HSE06 hybrid DFT run on ferroelectric LiNbO3 (R3c), As substituting for Li, 1 in 8 (remark: doubtful: the moment doesn't fit the electron count, so bands are partly filled on this k-mesh) finished: calculated width of the largest electronic gap close to EF = 3.068 eV, calculated energy gap between occupied and unoccupied states = 0.000 eV, net spin magnetic moment per cell = 0.750 Bohr magnetons, max. atomic spin moment ms = 0.167 Bohr magnetons; vs measured: undoped LiNbO3 (R3c): optical gap = 3.83 eV (optical absorption)
PBE0-1/3 run on alpha-technetium trichloride, Fe_Tc defect, 1 of 6 replaced (remark: doubtful: the cells may be in different spin or electronic states, so their differences needn't come from the stated change) finished: calculated width of the largest electronic gap close to EF = 2.192 eV, calculated energy gap between occupied and unoccupied states = 2.192 eV, max. atomic spin moment ms = 3.894 Bohr magnetons
MS-B86bl run on Cd7Se5Te2 (R3m, no. 160), Hg_Cd defect (site 7 of 7), 1 of 21 replaced finished: calculated width of the largest electronic gap close to EF = 0.269 eV, calculated energy gap between occupied and unoccupied states = 0.269 eV
HSE06 hybrid DFT run on ordered Ga0.75Al0.25BN2 (Cm, no. 8), Va_Ga^{0} defect (site 1 of 2), supercell size: 32 atoms (remark: doubtful: the moment doesn't fit the electron count, so bands are partly filled on this k-mesh) finished: calculated width of the largest electronic gap close to EF = 1.508 eV, calculated energy gap between occupied and unoccupied states = 0.000 eV, net spin magnetic moment per cell = 2 Bohr magnetons, max. atomic spin moment ms = 0.581 Bohr magnetons
HSE06 hybrid DFT run on β-magnesium molybdate, P_Mg defect (site 1 of 2), P doping level: 25% finished: calculated width of the largest electronic gap close to EF = 1.928 eV, calculated energy gap between occupied and unoccupied states = 1.928 eV, net spin magnetic moment per cell = 1 Bohr magnetons; vs measured: MgMoO4 (C2/m): optical gap = 4.97 eV (the energy at which the edge's Urbach tails converge, from 100 to 500 K, by optical absorption, on a single crystal)
r2SCAN meta-GGA run on ScNbO4 (scandium niobate) (C2/m, no. 12), Al_Sc defect, 1 of 6 replaced finished: calculated width of the largest electronic gap close to EF = 3.778 eV, calculated energy gap between occupied and unoccupied states = 3.778 eV; vs measured: ScNbO4 (P2/c): optical gap = 4.8 eV (from a fit with excitons, not a Tauc plot, at room temperature, by diffuse reflectance, on a powder)
OFR2 run on β-gallium(II) telluride finished: calculated width of the largest electronic gap close to EF = 0.423 eV, calculated energy gap between occupied and unoccupied states = 0.423 eV; vs measured: GaTe (P63/mmc): smallest direct gap = 1.45 eV (film, optical transmission)
N12-SX run on InGa7Te3Se5 (P3m1), neutral Te vacancy (site 3 of 3), 48-atom cell finished: calculated width of the largest electronic gap close to EF = 0.971 eV, calculated energy gap between occupied and unoccupied states = 0.971 eV
HSE06 hybrid DFT run on α-quartz SiO2 (P3221), Na substituting for Si, 1 in 9 finished: calculated width of the largest electronic gap close to EF = 2.939 eV, calculated energy gap between occupied and unoccupied states = 2.643 eV, net spin magnetic moment per cell = 1 Bohr magnetons, max. atomic spin moment ms = 0.412 Bohr magnetons; vs measured: undoped SiO2 (hexagonal, P3121): band gap = 8.9 eV (direct)
CAM-B3LYP run on Rb2Cd2OSe2 (C2/m, no. 12) finished: calculated width of the largest electronic gap close to EF = 4.939 eV, calculated energy gap between occupied and unoccupied states = 4.939 eV
HSE12s run on Na2CdSiSe4 (I-4, no. 82), vanadium-for-Si substitution, 1 of 4 replaced finished: calculated width of the largest electronic gap close to EF = 2.329 eV, calculated energy gap between occupied and unoccupied states = 2.329 eV, net spin magnetic moment per cell = 1 Bohr magnetons, max. atomic spin moment ms = 1.208 Bohr magnetons
HSE06 hybrid DFT run on HgGa4Sb4Te (R3m, no. 160), Sn_Sb defect (site 3 of 4), 1 of 16 replaced finished: calculated width of the largest electronic gap close to EF = 0.384 eV, calculated energy gap between occupied and unoccupied states = 0.000 eV